Computed values

rhombohedral ordered In0.5Ga0.5AlO3 (R3, #146) / DFT-PBE / lattice parameter a 5.069 Å / lattice constant c 13.49 Å
W2MoC3 (P-6m2), P substituting for C (next to 6 W), 1 in 12 / DFT-r2SCAN / lattice parameter a 2.948 Å / lattice constant c 8.602 Å / average distance from the impurity site to the 6 nearest atoms 2.314 Å / change in average atomic volume 3.381 %
rhombohedral ordered In0.5Ga0.5Se0.5Te0.5 (R3m, #160), at a (0001) biaxial strain of -2.4%, indices referred to the ordered structure's axes / PBE+D3(BJ) / lattice parameter a 3.962 Å / lattice constant c 25.33 Å
monoclinic ordered Hf0.5Ti0.5Si2 (P2/c, #13) / DFT-PBEsol / lattice parameter a 6.029 Å / unit-cell edge length b 4.888 Å / lattice constant c 6.032 Å / theoretical density 6.332 g cm⁻³ / mean distance to the closest neighbouring atom 2.547 Å / angle between the a and c axes of the conventional cell 92.13 °
tetragonal Fe4CoPtNi2 (P4/mmm, #123), Zn substitutional on Ni (next to 8 Fe and 4 Pt), 1/8 substitution / DFT-PBEsol / lattice parameter a 3.593 Å / lattice constant c 7.139 Å / average distance from the impurity site to the 12 nearest atoms 2.606 Å / change in average atomic volume 0.682 %
orthorhombic Ge2SiC (Pmm2, #25) / DFT-PBE / lattice parameter a 3.184 Å / unit-cell edge length b 3.828 Å / lattice constant c 5.385 Å
orthorhombic ordered In0.5Ga0.5P0.5Sb0.5 (Pmm2, #25) / DFT-r2SCAN / lattice parameter a 4.206 Å / unit-cell edge length b 4.267 Å / lattice constant c 6.058 Å
ZnTe (zinc telluride) / DFT-PBE / lattice parameter a 6.181 Å / theoretical density 5.429 g cm⁻³ / mean distance to the closest neighbouring atom 2.676 Å / average bond length from Te to its 4 closest atoms 2.676 Å [measured: a = 6.104 Å (300 K), density 5.7 g/cm³ (zincblende)]
tetragonal CsOs2O6 (I41/amd, #141), Cl substitutional on O, 1/24 substitution / DFT-r2SCAN / lattice parameter a 7.213 Å / lattice constant c 10.30 Å / average distance from the impurity site to the 2 nearest atoms 2.438 Å / change in average atomic volume 2.446 %
SrCa2Cu3O6 (P2/m), F substituting for O (site 1 of 2), 1 in 12 / DFT-PBE / lattice parameter a 5.562 Å / unit-cell edge length b 3.283 Å / lattice constant c 8.862 Å / average distance from the impurity site to the 2 nearest atoms 2.111 Å / change in average atomic volume 1.278 %
trigonal TiMoSe2Te2 (P3m1, #156) / rev-vdW-DF2 / lattice parameter a 3.495 Å / lattice constant c 13.37 Å
Mg5Au (R32), Pt substituting for Au, 1 in 4 / DFT-PBEsol / lattice parameter a 5.291 Å / lattice constant c 14.49 Å / average distance from the impurity site to the 12 nearest atoms 2.971 Å / change in average atomic volume -1.332 %
Ge2Si3 (Cm), Al substituting for Si (site 4 of 6), 1 in 18 / DFT-PBEsol / lattice parameter a 13.03 Å / unit-cell edge length b 3.909 Å / lattice constant c 9.603 Å / average distance from the impurity site to the 4 nearest atoms 2.444 Å / change in average atomic volume 0.781 %
B27 titanium monosilicide / DFT-PBEsol / lattice parameter a 6.456 Å / unit-cell edge length b 3.621 Å / lattice constant c 4.963 Å [measured: a = 6.55, b = 3.64, c = 4.99 Å (published cell of synthetic TiSi, on the paper's own axes)]
monoclinic ordered In0.5GaAl0.5O3 (Cm, #8) / DFT-PBEsol / lattice parameter a 12.42 Å / unit-cell edge length b 3.095 Å / lattice constant c 5.919 Å
rhombohedral GeSb2Se2Te2 (R-3m, #166), As substitutional on Se, 1/8 substitution / DFT-PBEsol / lattice parameter a 4.124 Å / lattice constant c 37.69 Å / average distance from the impurity site to the 6 nearest atoms 2.880 Å / change in average atomic volume -0.086 %
monoclinic ordered CdSnAs0.5P1.5 (C2, #5) / DFT-r2SCAN / lattice parameter a 13.13 Å / unit-cell edge length b 5.969 Å / lattice constant c 5.999 Å / angle between the a and c axes of the conventional cell 117.0 °
tetragonal TiVO4 (P-421m, #113) / DFT-PBEsol / lattice parameter a 4.562 Å / lattice constant c 5.771 Å
GeSiO4 (Cmmm), under +2% of biaxial strain in the (001) plane ({001} on the underlying tetragonal axes) / DFT-PBEsol / lattice parameter a 6.183 Å / unit-cell edge length b 6.252 Å / lattice constant c 2.769 Å
monoclinic W3S4Se2 (Cm, #8) / PBE+D3(BJ) / lattice parameter a 15.42 Å / unit-cell edge length b 3.199 Å / lattice constant c 7.198 Å / theoretical density 8.475 g cm⁻³ / mean distance to the closest neighbouring atom 2.434 Å / angle between the a and c axes of the conventional cell 112.4 °
orthorhombic Na3Ag2Cl5 (Immm, #71) / DFT-PBEsol / lattice parameter a 3.933 Å / unit-cell edge length b 5.524 Å / lattice constant c 19.43 Å
Ti4NbAl2C3 (R3m), S substituting for C (site 1 of 3), 1 in 12 / DFT-PBEsol / lattice parameter a 3.077 Å / lattice constant c 48.62 Å / average distance from the impurity site to the 6 nearest atoms 2.281 Å / change in average atomic volume 1.755 %
monoclinic ordered Sc0.75In0.25N (C2/m, #12), Sn substitutional on In, 1/4 substitution / DFT-PBE / lattice parameter a 14.04 Å / unit-cell edge length b 3.228 Å / lattice constant c 10.64 Å / average distance from the impurity site to the 6 nearest atoms 2.256 Å / change in average atomic volume -0.419 %
Pt3Al (P4/mbm), Sn substituting for Al, 12.5% Sn / DFT-PBEsol / lattice parameter a 5.489 Å / lattice constant c 7.825 Å / average distance from the impurity site to the 10 nearest atoms 2.780 Å / change in average atomic volume 1.289 %
Ga2AlAs3 (P3m1) / DFT-PBE / lattice parameter a 4.061 Å / lattice constant c 9.943 Å
monoclinic gallium(III) oxide / DFT-r2SCAN / lattice parameter a 12.26 Å / unit-cell edge length b 3.039 Å / lattice constant c 5.808 Å / theoretical density 5.926 g cm⁻³ / mean distance to the closest neighbouring atom 1.862 Å / angle between the a and c axes of the conventional cell 103.8 ° [measured: a = 12.2 Å (beta (monoclinic), 300 K, on the paper's own axes), density 5.95 g/cm³ (β)]
AlN (aluminum nitride) / DFT-PBE / lattice parameter a 3.132 Å / lattice constant c 5.024 Å / theoretical density 3.190 g cm⁻³ / mean distance to the closest neighbouring atom 1.904 Å / average bond length from Al to its 4 closest atoms 1.907 Å [measured: a = 3.11, c = 4.98 Å (diffraction), density 3.23 g/cm³ (298 K)]
NiAs-type iron(II) telluride / DFT-PBE / lattice parameter a 4.119 Å / lattice constant c 5.062 Å / theoretical density 8.192 g cm⁻³ / mean distance to the closest neighbouring atom 2.612 Å / shortest interatomic distance d_min 2.531 Å [measured: a = 3.8, c = 5.65 Å (NiAs type, composition may deviate from nominal); FeTe (tetragonal, P4/nmm): density 6.8 g/cm³ (298 K)]
trigonal ordered W0.5Mo0.5S1.75Se0.25 (P3m1, #156), P substitutional on S (site 2 of 7), 1/28 substitution / PBE+D3(BJ) / lattice parameter a 3.172 Å / lattice constant c 24.16 Å / average distance from the impurity site to the 3 nearest atoms 2.419 Å / change in average atomic volume -0.459 %
trigonal La3YO6 (P3m1, #156) / DFT-PBE / lattice parameter a 3.877 Å / lattice constant c 12.22 Å
tetragonal SmPd2Ga2 (I4/mmm, #139) / DFT (LDA) / lattice parameter a 4.058 Å / lattice constant c 10.82 Å / theoretical density 9.372 g cm⁻³ / mean distance to the closest neighbouring atom 2.613 Å / shortest interatomic distance d_min 2.482 Å [measured: a = 4.217, c = 10.414 Å (298 K, diffraction)]
2H epsilon-gallium(II) selenide, with +1% equibiaxial strain applied parallel to (0001) / PBE+D3(BJ) / lattice parameter a 3.817 Å / lattice constant c 15.79 Å [measured: unstrained GaSe (P-6m2): a = 3.755 Å]